DFT results

Q: What does PET-OMAD-S (machine-learned potential) give for rock-salt germanium(II) sulfide (under 5 GPa pressure)?
A: The atomic volume is 18 Å^3/atom.
Measurements on GeS (Pnma) at ambient pressure find a volume of 20.48 Å³/atom (diffraction).

Q: What does PBEsol give for stannite AZTS?
A: The lattice parameter a is 5.473 angstrom, the lattice parameter c is 11.88 angstrom, the density is 4.927 g/cm³, the average distance from each atom to its closest neighbor is 2.392 angstrom, the distance from zinc to the closest atom in its first coordination shell is 2.342 angstrom and the longest Zn–neighbour distance in the first coordination sphere is 2.342 angstrom.
In experiments on Ag2ZnSnS4 (I-42m), a = 5.786, c = 10.829 Å (pirquitasite, stannite type). In experiments on Ag2ZnSnS4 (pirquitasite, I-4), the density is 4.822 g/cm³ (calculated from X-ray cell, X-ray diffraction).

Q: What does PBEsol give for AgIn2Sn2 [I4/mmm, no. 139] (under uniaxial strain of +2% in the [110] direction)?
A: The atomic volume is 24 Å^3/atom.

Q: What does LDA give for bcc Fe [Im-3m] (+2% biaxial strain in the (001) plane)?
A: The atomic volume is 11 Å^3/atom.
When unstrained Fe (Im-3m) is measured, the volume is 11.78 Å³/atom (diffraction).